DFT results

Compound	Space group	Case	Method	Remark	Result	lab value
AuCuSn2	-	(010) film, about 11 Å thick ({0001} on the underlying hexagonal axes), with Pb for the outermost Sn	r2SCAN	-	WF 4.18 eV	-
W3Mo2Si10	C2/m	neutral Si vacancy (next to 1 Mo, 5 Si and 4 W), 30-atom cell	SCAN	-	average DOS within approximately ±0.4 eV of the Fermi level 0.332 states/eV per atom	-
rhombohedral CdHgSTe	R3m	Cu$_\text{Cd}$ center, 1 in 7	MACE-MPA-0 (machine-learned potential)	-	energy of substitution 0.78 eV	-
CoNi	P-6m2	(11-20) surface, 6.1 Å film	PBEsol	-	average DOS within approximately ±0.2 eV of the Fermi level 1.382 states/eV per atom; electron spin polarization in an energy window around E$_F$ -77.82 %; max. atomic spin moment m$_s$ 1.964 μB	-
WSSe	-	neutral Se vacancy in a sheet, 36-atom cell	HSE06@PBE	doubtful	VBM depth below vacuum 6.00 eV	-
B20 CoGe	P2$_1$3	Al$_\text{Ge}$ center, 1 in 16	PBE	-	computed highest occupied to lowest unoccupied eigenvalue gap 0.000 eV	-
Hf4ZrC5	R-3m	neutral Hf vacancy (site 1 of 2), 30-atom cell, from the pure elements	PET-MAD-S 1.6 (machine-learned potential)	-	formation enthalpy 9.40 eV	-
orthorhombic CoFe	Cmmm	-	MEAM (force field)	-	volume 11.4 Å³ per atom	CoFe (Pm-3m): volume 11.66 Å³/atom (diffraction)